DFT results

When Heusler FeNi2Si in Fm-3m is calculated with PBEsol, the volume is 10.8 Å³/atom.

We ran r2SCAN on alpha-Ti in P63/mmc (+1% strain applied along the [1-100] axis) and found that its volume is 17.4 Å³/atom. Measurements on unstrained Ti (P63/mmc) find a volume of 17.64 Å³/atom (diffraction).

When VWC2 in Pmm2 is calculated with revTPSS, the volume is 9.8 Å³/atom.

When AuCl in I41/amd is calculated with PBEsol, the volume is 24.7 Å³/atom.

We ran PBEsol on La2FeAlO6 in R-3 and found that its volume is 11.4 Å³/atom.

When NbAg in R-3m is calculated with PBEsol, the volume is 17.1 Å³/atom.

We ran PBE on LuGaPAs in Pmm2 (ε_biax = -1.6% in the (010) plane) and found that its volume is 26.3 Å³/atom.

When Ti7NbC4 in R3m (-2.4% biaxial strain in the (10-10) plane) is calculated with GFN1-xTB (tight binding), the volume is 11.7 Å³/atom.

When PtNi3Al4 in P4/mmm is calculated with PET-OMat-S (machine-learned potential), the volume is 12.7 Å³/atom.

When RuIr in P4/mmm is calculated with MACE-MPA-0 (machine-learned potential), the volume is 14.2 Å³/atom.

When Ba3SnHf2O9 in P4/mmm is calculated with PBE+rVV10L, the volume is 14.6 Å³/atom.

We ran rev-vdW-DF2 on cubic PdSe2 (+2.4% strain applied along the [001] axis) and found that its volume is 20.2 Å³/atom. When unstrained PdSe2 (Pbca) is measured, the volume is 21.20 Å³/atom (diffraction).